DFT results

When the (11-20) surface of BaPtZnGa [R3m] (8.8 Å film) is calculated with LDA, the work function is 2.65 eV.
When the (100) facet of orthorhombic ordered Zr₀.₅Ti₀.₅Si [#31] (5.6-Å-thick slab) is calculated with PBEsol, the work function is 3.93 eV.
We ran LDA on the (110) facet of tetragonal FePt₂Ni [#123] (7.7-Å-thick slab) and found that its density of states within about 0.2 eV of the Fermi level is 1.401 states/eV per atom, its spin polarisation near the Fermi level is -50.60 % and its largest spin moment on one atom is 3.186 μB.
When F substituting for N (next to 6 Mo) in VMo3N4 [P-3m1] (under -1% of biaxial strain in the (0001) plane, 25% F) is calculated with PBEsol (remark: doubtful), the lattice constant c is 13.32 Å and the change in volume per atom is 19.60 %.
We ran PET-OMat-S (machine-learned potential) on the (112̄0) facet of rhombohedral Pb₄GeSeTe₄ [#160] (8.8-Å-thick slab) and found that its surface energy is 0.16 J/m².
We ran LDA on the (112̄0) facet of hexagonal ordered Ta₀.₅Nb₀.₅C [#187] (6.0-Å-thick slab) and found that its surface energy is 2.93 J/m².
When the (100) facet of monoclinic RuNiSi₄ [#12] (6.3-Å-thick slab) is calculated with r2SCAN, the work function is 5.14 eV.
We ran LDA on the (100) surface of HfVSi [P4/nmm] (9.1 Å film) and found that its density of states within about 0.2 eV of the Fermi level is 0.877 states/eV per atom.
We ran SevenNet-l3i5 (machine-learned potential) on tetragonal Zn₄Se₂TeS [#121] and found that its transverse speed of sound in a polycrystal is 2.075 km/s and its elastic Debye temperature is 240.0 K.
When trigonal PdNiAl₃ [#156] is calculated with PBE (remark: doubtful: it includes the strain energy of another functional's geometry), the formation energy is -0.63 eV per atom.
When tetragonal BaSrTi₂O₆ (BST50) [#107] is calculated with PW91, the volume is 12.8 Å³ per atom.
When the point defect Bi_S in hexagonal MoSSe [#186] (sublattice concentration 1/8) is calculated with LAK, the net spin moment of the cell is 1 μB and the largest spin moment on one atom is 0.286 μB.
When the (010) facet of orthorhombic TiNbSi₄ [#38] (5.3-Å-thick slab) is calculated with PBEsol, the work function is 4.37 eV.
We ran r2SCAN on the neutral point defect Al_B in rhombohedral AlBAsSb [#160] (28-atom supercell) and found that its density of states within about 0.4 eV of the Fermi level is 0.124 states/eV per atom.
We ran PBE on the neutral point defect Hᵢ in tetragonal HfZrCN [#123] (pure-element reservoirs, 32-atom supercell) and found that its formation energy is 1.49 eV.
When the (100) surface of GaNbO4 [C2/m] (11.9 Å film) is calculated with PBEsol, the surface energy is 1.23 J/m².
When the (11-20) surface of Ga2NP [R3m] (3.6 Å film) is calculated with PBE, the surface energy is 0.34 J/m².
When Zr2Si (I4/mcm) is measured, the formation enthalpy is -50 kcal/mol (CuAl2 type, 298 K). When tetragonal Zr₂Si (dizirconium silicide) [#140] is calculated with PBEsol, the formation energy is -0.85 eV per atom.
When orthorhombic Mo₂WAl [#44] is calculated with r2SCAN, the mean distance from W to its 8 nearest neighbours is 2.723 Å.
When the (001) facet of orthorhombic calcium chloride [#58] (4.1-Å-thick slab) is calculated with r2SCAN, the ionization potential is 8.33 eV.
Experiment gives bulk MgTe (β, wurtzite, P63mc) a band gap of 3.49 eV (direct). We ran HSE06 on the (112̄0) facet of wurtzite magnesium telluride [#186] (6.9-Å-thick slab) and found that its calculated band gap is 3.48 eV.
We ran LDA on SnSiO4 [C2221] and found that its volume is 14.3 Å³ per atom.
We ran PBEsol on the neutral point defect Vac_Mg (site 3 of 3) in monoclinic Mg₅ZnO₆ [#12] (pure-element reservoirs, 24-atom supercell) and found that its formation energy is 8.35 eV.
When a 2D sheet of orthorhombic GaTeCl [#58] (1 ML) is calculated with PBE+D3(BJ), the ionization potential is 6.49 eV.
We ran HSE06@PBE on a 2D sheet of tetragonal CaHBr (calcium hydride bromide) [#129] (1 ML) and found that its calculated band gap is 5.56 eV.
When the (010) surface of PdIn2 [I4/mmm] (3.7 Å film) is calculated with r2SCAN, the calculated band gap is 0.00 eV.
We ran PBE on the (001) facet of orthorhombic Ta₂TiGe₂Si₄ [#21] (6.7-Å-thick slab) and found that its surface energy is 2.39 J/m².
We ran PBEsol on the (100) facet of tetragonal Fe₂As (diiron arsenide) [#129] (8.9-Å-thick slab) (remark: doubtful) and found that its spin polarisation near the Fermi level is -30.49 %.
When a neutral Bi-on-Sb antisite in a sheet of Bi4Sb2Te9 (30-atom cell) is calculated with HSE06@PBE, the calculated widest gap near the Fermi level is 1.284 eV and the calculated gap between filled and empty levels is 1.284 eV.
We ran PBE on cubic ordered Si₀.₃₇₅Ge₀.₆₂₅ [#215] and found that its highest zone-centre vibration of the computed cell is 393.8 cm⁻¹ and its energy of mixing from Si and Ge in the Fd-3m structure is 26.36 meV/atom.
When Sn substituting for As (next to 4 In) in In5AlP4As2 [P3m1] (1 in 8) is calculated with PET-OMat-S (machine-learned potential), the substitution energy is 1.34 eV.
As measured, NaBr (Fm-3m) has an electron affinity of 0.4 eV (experimental parameter quoted from the review by Poole et al.). When the (110) facet of rock-salt sodium bromide (6.3-Å-thick slab) is calculated with PBEsol, the electron affinity is 2.31 eV.